| Compound | Symmetry | Case | Theory | Remark | Result | experimental value |
|---|---|---|---|---|---|---|
| Ga3Al2N5 | R3m | -0.75% biaxial strain in the (0001) plane | PET-OMat-S (machine-learned potential) | - | E(ε) − E(0) 1.752 meV per atom; mean in-plane stress (negative in compression) -3.352 GPa | - |
| Gd4PtGa12 | Im-3m | - | PBE+U | - | calculated gap between occupied and unoccupied bands at the sampled k-points (may overestimate the band gap, reported as 0 below 0.1 eV) 0.00 eV | - |
| ZnGeN$_2$ (zinc germanium dinitride) | R3m | -1% [0001] uniaxial strain | DFT (PBE) | - | E(ε) − E(0) 0.944 meV per atom; uniaxial tensile stress (negative in compression) -2.623 GPa | - |
| theta-aluminium oxide | - | (001) plane strained biaxially by +1% | DFT (PBEsol) | - | lowest q = 0 optical phonon frequency ν$_{opt}$ (minus sign if imaginary) 186.4 1/cm | - |
| BaCd$_2$P$_2$ | P$\bar{3}$m1 | - | PET-OMAD-S (machine-learned potential) | - | elastic stiffness constant C$_{44}$ 30.95 GPa; Poisson's ratio from the Hill-averaged bulk and shear moduli 0.254; longitudinal wave velocity of the polycrystalline aggregate 4.136 km s⁻¹; polycrystalline shear wave velocity 2.376 km s⁻¹; elastic Debye temperature θ$_D$ 269.6 K | - |
| Ag$_5$CuSn$_2$ | Pm | (001) plane strained biaxially by +3% | DFT-LDA | doubtful: the k-mesh, or the interpolation on it, may be too coarse | N(E) within ~0.2 eV of E$_F$ 0.297 states/eV per atom | - |
| TiNbO4 | P-421m | - | MACE-MPA-0 (machine-learned potential) | - | VRH shear modulus G 73.82 GPa; Hill Young's modulus E$_H$ 196.6 GPa; elastic stiffness constant C$_{11}$ 250.3 GPa; elastic stiffness constant C$_{12}$ 170.3 GPa; elastic stiffness constant C$_{13}$ 153.7 GPa; elastic stiffness constant C$_{33}$ 300.1 GPa | - |
| InGaSSe | R3m | -3% uniaxial strain along [11-20] | MACE-MPA-0+D3(BJ) (machine-learned potential) | - | E(ε) − E(0) 5.575 meV per atom; uniaxial tensile stress (negative in compression) -2.311 GPa | - |
| Sr2HfMnO6 | P4/mmm | -3% uniaxial strain along [001] | DFT (PBE) | not the ground state | unit-cell parameter a 4.063 angstrom; c-axis lattice parameter 7.654 angstrom; crystal density 6.632 g cm⁻³; average distance from each atom to its closest neighbor 2.098 angstrom; minimum distance from Hf to its nearest neighbors 2.022 angstrom; longest Hf–X distance (X = first-shell neighbor) 2.032 angstrom | - |
| CoCl$_2$ (cobalt dichloride) | C2/m | - | hybrid DFT (HSE06) | not the ground state | calculated energy gap 3.90 eV | CoCl2 (R-3m): optical gap = 3.35 eV (single crystal, charge-transfer absorption edge) |
| In2AlSb3 | C2221 | - | DFT (PBEsol) | - | polycrystalline shear wave velocity 2.104 km s⁻¹; elastic Debye temperature θ$_D$ 218.6 K | - |
| Co$_3$FeNi$_3$Pt | P$\bar{4}$m2 | +1.6% [001] uniaxial strain | MACE-MPA-0 (machine-learned potential) | - | volume per atom 11.8 Å3/atom | - |
| ordered ZrS$_{1.75}$Se$_{0.25}$ | R3m | - | HSEsol | - | calculated smallest direct gap 1.039 eV | - |
| FeMnNi$_6$ | Fm$\bar{3}$m | - | DFT (PBEsol) | - | heat of formation -0.09 eV per atom | - |
| ordered Cd$_{0.5}$Zn$_{0.5}$Ga$_2$O$_4$ | F$\bar{4}$3m | - | HSE06@PBE | - | calculated energy gap 3.60 eV | - |
| GeO$_8$Si$_2$Ti | P$\bar{1}$ | - | DFT (r2SCAN) | - | calculated smallest direct gap 2.207 eV | - |